Calculated properties

| Formula | Symmetry | Case | Functional | Remark | Result | lab value |
|---|---|---|---|---|---|---|
| CsGaTe2 | P41212 | - | r2SCAN+rVV10 | - | formation energy per atom -0.9 eV/atom | - |
| hexagonal Hf3Ti2TaN6 | P-6m2, hexagonal | - | isotropic Eliashberg theory in r2SCAN | - | superconducting transition temperature from isotropic Eliashberg theory 11.9 K | - |
| monoclinic Pb2BiAuS4 | Cm, monoclinic | - | HSE06 | - | computed band gap 1.2 eV | - |
| cubic CoGe2 | Fm-3m, cubic | - | PBEsol | - | formation energy per atom -0.2 eV/atom | - |
| orthorhombic Ga9Sb13 | Amm2, orthorhombic | - | r2SCAN+rVV10 | - | formation energy per atom -0.1 eV/atom | - |
| orthorhombic Be3WN4 | Pmn21, orthorhombic | - | r²SCAN | - | calculated density 6.23 g/cm³; energy relative to competing phases -10 meV/atom; atomization energy per atom 5.79 eV/atom | - |
| monoclinic AlSb7O19 | C2, monoclinic | temperature: 300 | Boltzmann equation in r2SCAN | - | r2SCAN average phonon linewidth-to-frequency ratio at 300 K 1.2 %; relative coherence contribution to the lattice thermal conductivity at 300 K (BTE, r2SCAN) 7.96 % | - |
| orthorhombic PbTiO3 | Cmcm, orthorhombic | - | HSE06 | without LO-TO splitting | highest phonon wavenumber at q = 0 (without LO–TO splitting) 831 1/cm | PbTiO3 (tetragonal perovskite, P4mm): highest zone-centre phonon 626.8 cm⁻¹ (ceramic, 300 K, unpolarised Raman) |
| rhombohedral BeB2O4 | R-3, rhombohedral | - | first-order quasi-harmonic phonons in HSE06 (with r2SCAN's k-mesh correction) | - | HSE06 equilibrium volume at 300 K with phonon contributions 7.14 A^3/atom; fraction of the positive contribution to thermal expansion canceled by modes with negative Grüneisen parameters at 300 K (HSE06) 0.00 % | - |
| ThMgNi4 | F-43m | - | r²SCAN | - | K_0 139 GPa | - |
| orthorhombic CsInSb4 | Pnma, orthorhombic | temperature: 300 | Boltzmann equation in r2SCAN+rVV10 | - | average lattice thermal conductivity at 300 K from the Boltzmann transport equation with r2SCAN 1.35 W/mK; r2SCAN BTE phonon thermal conductivity κ_ph in the direction of poorest heat conduction at 300 K 0.57 W/mK; κ_L anisotropy (max/min) at 300 K from the r²SCAN phonon BTE 4.89; mean phonon Γ/ω at 300 K (r2SCAN BTE) 1.10 %; relative coherence contribution to the lattice thermal conductivity at 300 K (BTE, r2SCAN) 6.00 % | - |
| CrMoF6 | R-3 | temperature: 300 | HSE06 | without scattering by spins | lattice contribution to the thermal conductivity at 300 K, maximum over all directions (Boltzmann transport, HSE06) 9.57 W/mK; mean lattice contribution to the thermal conductivity at 300 K with all elements monoisotopic (Boltzmann equation, HSE06) 7.58 W/mK; lattice thermal conductivity κ_a at 300 K (Boltzmann transport, HSE06 hybrid functional) 6.53 W/mK; κ_L along b at 300 K (BTE, HSE06) 6.53 W/mK; c-axis lattice thermal conductivity at 300 K from the Boltzmann transport equation with HSE06 9.57 W/mK | - |